Formula & Space group & Case & Functional & Remark & Magnetization M [μ_B/atom] & experiment \\
\hline
S$_3$Se$_3$Sn$_2$V & Cm, monoclinic & atomically thin sheet, 2 layers & PBE+D3(BJ) & - & 0.07 & - \\
Fe3NiB2 & Fmm2 & - & DFT-LDA & - & 0.69 & - \\
TiGaCl6 & R3 & sheet, 2 layers & GGA-PBEsol & - & 0.12 & - \\
L12 Ni3Mn & Pm-3m & - & GGA-PBE & - & 1.16 & saturation moment per atom 1.02 μB (atomically ordered) \\
vanadium diselenide & P$\bar{3}$m1, trigonal & atomically thin sheet, 4 layers & GGA-PBE & not the ground state & 0.22 & - \\
L12 Cu$_3$Fe & - & - & GGA-PBEsol & not the ground state & 0.65 & - \\
corundum vanadium sesquioxide(0001) & R$\bar{3}$c, rhombohedral & 4.7 Å film & GGA-PBEsol & - & 0.80 & - \\
Fe$_5$Pd$_3$Rh$_2$ & P4/mmm, tetragonal & - & r²SCAN+rVV10 & - & 1.84 & - \\
AlCo$_2$Ir & Immm, orthorhombic & - & GGA-PBE & - & 0.86 & - \\
CoGeRuSi & P2$_1$, monoclinic & - & DFT-LDA & - & 0.00 & - \\
D019 Fe$_3$Ga & - & - & GGA-PBEsol & - & 1.59 & - \\
HfSe$_4$V & C2/m, monoclinic & atomically thin sheet, 2 layers & GGA-PBEsol & - & 0.18 & - \\
CuNi(1 1 0) & C2/m, monoclinic & 4.8 Å film & GGA-PBE & - & 0.22 & - \\
NiZn & - & slab cut parallel to the (110) plane, about 8 Å thick, with Pt for the outermost Zn & BLYP & - & 0.06 & - \\
C14 Laves phase TiFe2 & P63/mmc & (10-10) surface, 7.9 Å film & DFT-LDA & - & 0.61 & - \\
cobalt aluminide(11$\bar{2}$0) & R$\bar{3}$m, rhombohedral & 9.4 Å film & vdW-DF-cx & - & 0.34 & - \\
As$_2$EuZn$_2$ & P$\bar{3}$m1, trigonal & - & r2SCAN meta-GGA & - & 1.40 & saturation moment per atom 1.4 μB (trigonal, single crystal, 2 K, VSM magnetization) \\
diiron silicide(0 0 1) & I4/mmm, tetragonal & 8.8 Å film & WC & - & 1.01 & - \\
epsilon-iron monosilicide(0 0 1) & - & 4.4 Å film & r2SCAN meta-GGA & - & 1.08 & - \\
Fe3Ni2 & R-3m & - & GGA-PBEsol & - & 1.82 & Fe0.6Ni0.4 (alloy, Fm-3m): saturation moment per atom 1.8 μB (experimental value quoted from Swartzendruber et al.) \\
BaLaO$_6$RuSr & R3, rhombohedral & - & HSE06@PBE & - & 0.30 & - \\
MnFePdNi & Pmm2 & (110) surface, 6.4 Å film & GGA-PBEsol & - & 1.94 & - \\
MnPS3 & C2/m & sheet, 2 layers & rev-vdW-DF2 & not the ground state & 1.00 & - \\
BCo$_2$Ni$_2$Y & C222, orthorhombic & - & TPSS & doubtful & 0.22 & - \\